Calculated properties

delafossite CuAlO2 (No. 166) by TPSS -> electron effective mass 0.68 m_0
cubic K3Bi (Fm-3m), on the lattice of K3Sb by WC -> electron effective mass 0.07 m_0
CdPbSe2 (No. 115) by revPBE -> electron effective mass 0.31 m_0
3C-SiC (No. 216), +3% biaxial strain in the (110) plane, other dimensions held by PBE -> electron effective mass 0.30 m_0 [experimental value: unstrained SiC (3C, F-43m): electron mass 0.32 m_e (conductivity)]
MgGeN2 (No. 156) by PBEsol (remark: doubtful: the gap is so narrow that the bands may be inverted) -> electron effective mass 0.11 m_0
Na2HgO2 (I4/mmm), -3% biaxial strain in the (001) plane by PBEsol -> electron effective mass 0.59 m_0
wurtzite ZnS (P63mc), -1% biaxial strain in the (11-20) plane by PBEsol -> electron effective mass 0.18 m_0 [experimental value: unstrained ZnS (P63mc): electron mass 0.28 m_e (experimental value quoted from Madelung's 1992 compilation)]
Al2GaP2As (No. 119) by LDA (remark: doubtful) -> electron effective mass 0.34 m_0
ZnSiN2 (No. 166), -1.6% biaxial strain in the (0001) plane by mBJ -> electron effective mass 0.48 m_0
BeZnS2 (P-4m2), +1% uniaxial strain along [100] by PBE (remark: doubtful) -> electron effective mass 0.38 m_0
zinc blende InP (No. 216), at 4 GPa by WC -> electron effective mass 0.06 m_0 [experimental value: InP (F-43m) at ambient pressure: electron mass 0.077 m_e (at Γ)]
zinc blende BP, +2.25% shear strain between [110] and [001] by PBE+D4 (remark: doubtful) -> electron effective mass 0.32 m_0 [experimental value: unstrained BP (zincblende, F-43m): electron mass 0.67 m_e (300 K)]
MgCN2 (No. 166), +1.2% biaxial strain in the (0001) plane by PBE -> electron effective mass 0.92 m_0
Y2InCu3O6 (No. 12) by PBEsol -> electron effective mass 0.75 m_0
CaZn2As2 (No. 164) by PBEsol -> electron effective mass 0.19 m_0
rock salt SrSe by LDA -> electron effective mass 0.35 m_0